Simulation summary

[r²SCAN+D4] hexagonal V2O5 [No. 176]: volume = 14.8 Å³ per atom; vs observed: V2O5 (Pmmn): volume 12.65 Å³/atom (diffraction)
[r2SCAN meta-GGA] orthorhombic Re4Os11Cu [No. 38], no spin: volume = 14.1 Å³ per atom
[r2SCAN meta-GGA] KCu3S2 [P-3m1]: volume = 23.3 Å³ per atom; vs observed: KCu3S2 (C2/m): volume 18.23 Å³/atom (diffraction)
[r²SCAN+rVV10] CuMg2InTe4 [I-4]: volume = 31.6 Å³ per atom
[r²SCAN+rVV10] RbTl2BiSe3 [P213]: volume = 32.0 Å³ per atom
[r2SCAN meta-GGA] cubic ScZr3N4 [No. 221]: volume = 11.9 Å³ per atom
[r²SCAN+rVV10] tetragonal ZrSn2N4 [No. 91]: volume = 13.3 Å³ per atom
[r2SCAN meta-GGA] orthorhombic MgCrO4 [No. 62]: volume = 12.7 Å³ per atom; vs observed: MgCrO4 (Cmcm): volume 11.78 Å³/atom (diffraction)
[r²SCAN+rVV10] monoclinic Cs2GaTaSe3S2 [No. 5]: volume = 30.9 Å³ per atom
[r2SCAN meta-GGA] orthorhombic Zr2Fe2GeSi [No. 51]: volume = 16.0 Å³ per atom
[HSE06 hybrid DFT] ZnMnO2 [I-42d]: volume = 12.6 Å³ per atom
[r2SCAN meta-GGA] monoclinic Hf4ZnC3Br [No. 11]: volume = 15.5 Å³ per atom
[r2SCAN meta-GGA] trigonal NiAu2Sn6 [No. 164]: volume = 23.5 Å³ per atom
[r²SCAN+rVV10] monoclinic CsKSc8Ti2B16O4 [No. 10]: volume = 10.8 Å³ per atom
[r2SCAN meta-GGA] monoclinic ZnSBr2 [No. 5]: volume = 31.4 Å³ per atom
[r2SCAN meta-GGA] monoclinic Na5Ta12N20 [No. 12]: volume = 11.9 Å³ per atom
[r²SCAN+rVV10] orthorhombic Ag2SiTe2Se [No. 36]: volume = 27.9 Å³ per atom
[r2SCAN meta-GGA] tetragonal Cr5C4 [No. 87]: volume = 9.7 Å³ per atom
[r2SCAN meta-GGA] NiPt2Si6 [P-3m1]: volume = 15.1 Å³ per atom
[DFT-LDA] trigonal YTh5 [No. 164]: volume = 29.6 Å³ per atom
[rev-vdW-DF2] tetradymite (Bi2Te2S) [No. 166]: volume = 31.8 Å³ per atom; vs observed: volume 32.48 Å³/atom (diffraction)
[r²SCAN+rVV10] HgCd2ZnTe4 [P-4m2]: volume = 32.9 Å³ per atom
[r²SCANh] rhombohedral Ga26PbGeAs26 [No. 160]: volume = 22.9 Å³ per atom
[r²SCAN+U] orthorhombic NbV7F16 [No. 71]: volume = 12.8 Å³ per atom